DFT results

We ran MACE-MPA-0 (machine-learned potential) on Co3OsZr2 (R-3m) and found that its volume per atom is 15 Å³/atom.
When ZnKP (P6_3/mmc) ((0001) in-plane biaxial strain of +1%) is calculated with PBE+D4 (remark: without LO-TO splitting), the maximum zone-center phonon frequency (no LO-TO splitting) is 324 1/cm.
When RhCoAgF6 (P4_2nm) is calculated with PBE+U, the maximum spin magnetic moment on a single atom is 2.790 Bohr magnetons.
We ran PBEsol+D3(BJ) on ordered Mg0.4Zn0.6O (Cm) (shear strain of +3% between the [010] and [001] directions) and found that its electron band mass is 0.24 m_e.
When γ-InSe (R3m) (-1.6% uniaxial strain along [11-20]) is calculated with PBE+D3(BJ), the mean lateral strain ε_lat is 0.438 %.
We ran DFT (PBE) on Zr2ScKO6 (Amm2) and found that its harmonic average of the effective mass of holes over crystal directions is 1.880 m_e.
When a 2D sheet of In2Te3 (strained +1.5% along both in-plane axes) is calculated with revPBE, the work function φ is 5.1 eV.
We ran rev-vdW-DF2 on PtTiS2Se2 (P-3m1) ((0001) in-plane biaxial strain of +2%) and found that its lattice parameter along the a axis is 3.656 angstrom, its cell length c is 10.73 angstrom, its D_calc is 6.217 g/cm^3, its average distance from each atom to its closest neighbor is 2.500 angstrom, its shortest S–X distance (X in the first shell) is 2.489 angstrom and its largest S–ligand distance in the first coordination shell is 2.489 angstrom.
When Al2Co3GeO8 (Imm2) ([100] axis strained uniaxially by -2.25%) is calculated with DFT (PBEsol), the total magnetic moment per atom is 0.1 μB per atom.
When a 2D sheet of GeSb2Se2Te2 (strained -0.75% along both in-plane axes) is calculated with RPBE, the harmonic average of the effective mass of holes over crystal directions is 0.374 m_e.
When TaNbVSi6 (P2) is calculated with SevenNet-l3i5 (machine-learned potential), the ΔEf is -0.5 eV per atom.
We ran DFT (PBEsol) on TeMoO6 (P4mm) (remark: doubtful) and found that its harmonic average of the effective mass of holes over crystal directions is 1.509 m_e.
When Ag6MgCl8 (Fm-3m) is calculated with revTPSS (remark: doubtful: it includes the strain energy of another functional's geometry), the ΔEf is -0.6 eV per atom.
We ran DFT (PBE) on B2 CdAu ((001) in-plane biaxial strain of +0.8%) and found that its calculated energy band gap is 0.0 eV.
We ran DFT (PBEsol) on ordered Na0.25Li1.75O (Cm) and found that its lattice parameter along the a axis is 11.40 angstrom, its lattice parameter b is 3.301 angstrom, its cell length c is 5.795 angstrom, its D_calc is 2.098 g/cm^3, its average distance from each atom to its closest neighbor is 1.948 angstrom and its angle β between the conventional lattice vectors a and c is 100.2 deg.
When ordered Si0.5Sn0.5 (P6_3mc) is calculated with GFN1-xTB (tight binding), the volume per atom is 27 Å³/atom.
We ran DFT (PBEsol) on Ge3Sb2Se3Te3 (C2/m) (+1.6% biaxial strain in the (001) plane) and found that its lattice parameter along the a axis is 13.25 angstrom, its lattice parameter b is 5.831 angstrom, its cell length c is 8.112 angstrom, its D_calc is 6.089 g/cm^3, its average distance from each atom to its closest neighbor is 2.796 angstrom and its shortest Te–X distance (X in the first shell) is 2.877 angstrom.
When MgCaTe4 (P2_1/c) is calculated with PET-OMAD-S (machine-learned potential) (remark: without LO-TO splitting), the maximum zone-center phonon frequency (no LO-TO splitting) is 229 1/cm.
When V3B4 (Immm) ((001) in-plane biaxial strain of +1.6%) is calculated with MACE-MPA-0 (machine-learned potential), the elastic strain energy is 9.840 meV atom⁻¹ and the mean biaxial stress (tension positive) is 11.00 GPa.
When CSi2O6 (C2) is calculated with r2SCAN meta-GGA, the D_calc is 2.946 g/cm^3, the average distance from each atom to its closest neighbor is 1.483 angstrom, the lattice parameter along the a axis is 7.556 angstrom, the lattice parameter b is 4.822 angstrom, the cell length c is 5.081 angstrom and the angle β between the conventional lattice vectors a and c is 91.04 deg.
When ordered Bi2Se0.5Te2.5 (Cm) is calculated with rVV10, the ΔEf is -0.2 eV per atom.
When Pd (Fm-3m) is calculated with r2SCAN meta-GGA, the electronic density of states near the Fermi level (within about 0.2 eV) is 2.078 states/eV per atom, the ⟨vF⟩ is 2.878 10⁵ m/s and the melting temperature is 1528 K. In the lab, it shows a melting point of 1552 °C (cubic).
We ran PET-OMat-S (machine-learned potential) on VTiSi4 (Amm2) and found that its volume per atom is 14 Å³/atom.
When AlSbP2Br2 (P2/m) (at 4 GPa) is calculated with DFT (PBEsol), the lattice parameter along the a axis is 4.510 angstrom, the lattice parameter b is 3.811 angstrom, the cell length c is 7.573 angstrom, the D_calc is 4.775 g/cm^3, the average distance from each atom to its closest neighbor is 2.434 angstrom and the shortest P–X distance (X in the first shell) is 2.115 angstrom.
We ran SevenNet-l3i5 (machine-learned potential) on AuK2Cl3 (P-3m1) and found that its ΔEf is -1.3 eV per atom.
We ran DFT (PBE) on Co3HfP2 (P6/mmm) and found that its electronic density of states near the Fermi level (within about 0.2 eV) is 0.826 states/eV per atom, its spin polarization ratio near the Fermi energy is 34.78 % and its maximum spin magnetic moment on a single atom is 0.312 Bohr magnetons.
We ran r2SCAN meta-GGA on AlFe3In2O9 (Cmcm) and found that its total magnetic moment per atom is 0.0 μB per atom.
When B19 PtTi (Pmma) is calculated with DFT (PBE), the D_calc is 12.88 g/cm^3, the average distance from each atom to its closest neighbor is 2.755 angstrom, the lattice parameter along the a axis is 4.628 angstrom, the lattice parameter b is 2.776 angstrom, the cell length c is 4.878 angstrom and the mean distance between the platinum site and the 12 closest atoms is 2.809 angstrom. As measured, it has a = 4.59 Å (powder, X-ray diffraction, on the paper's own axes).
When Ba3SrTe4 (Pm-3m) (+2% uniaxial strain along [110]) is calculated with r2SCAN meta-GGA, the static relative permittivity is 12.
When GeSn2 (I-4m2) is calculated with GFN1-xTB (tight binding), the volume per atom is 30 Å³/atom.
When Ta4CN2 (I4/mmm) is calculated with r2SCAN meta-GGA, the volume per atom is 12 Å³/atom.
We ran DFT (PBE) on Ga3NPAs (P3m1) ((11-20) in-plane biaxial strain of -1.2%) and found that its volume per atom is 18 Å³/atom.